DFT results

DFT (PBEsol) gives cubic Rb2PdI6 (rubidium hexaiodopalladate) (Fm-3m, cubic) a length of lattice vector a of 11.04 Å, a density of 5.124 g/cm^3, an average distance from each atom to its closest neighbor of 2.952 Å, a shortest Rb–neighbor distance in the first coordination shell of 3.905 Å and a maximum distance from Rb to its first-shell neighbors of 3.905 Å. In the lab, it shows a = 11.185 Å (experimental value quoted from Schüpp et al.). SevenNet-l3i5 (machine-learned potential) gives Mo3Al (Fm-3m) a bulk modulus of 224 GPa. DFT (PBE) predicts that a 2D slab of Re2S3Se (remark: doubtful) has a vacuum work function of 4.3 eV. DFT (PBE) predicts that SrN2 (I4/mmm) (on the lattice of CaN2) has a density of electronic states g(E) within roughly 0.2 eV on either side of the Fermi level of 0.438 states/eV per atom and a mean Fermi velocity ⟨vF⟩ of 5.909 10⁵ m/s. r2SCAN+rVV10 gives rhombohedral MgCdSn2O6 (R3, rhombohedral) a calculated Eg (direct) of 2.493 eV. DFT (PBEsol) predicts that trigonal Cu2CdSnO4 (P-3m1, trigonal) ((0001)-plane biaxial strain: +1.5%, cell clamped out of plane) has a calculated Eg of 0.0 eV. DFT (PBE) gives hexagonal WSe3 (tungsten triselenide) (P6/mmm, hexagonal) a volume per atom of 33 Å^3/atom. DFT (PBEsol) gives Cu2AuAl (Fm-3m) (at 5 GPa) a length of lattice vector a of 5.949 Å, a density of 11.07 g/cm^3, an average distance from each atom to its closest neighbor of 2.576 Å, a shortest Cu–neighbor distance in the first coordination shell of 2.576 Å, a maximum distance from Cu to its first-shell neighbors of 2.576 Å and a volume change of -2.943 %.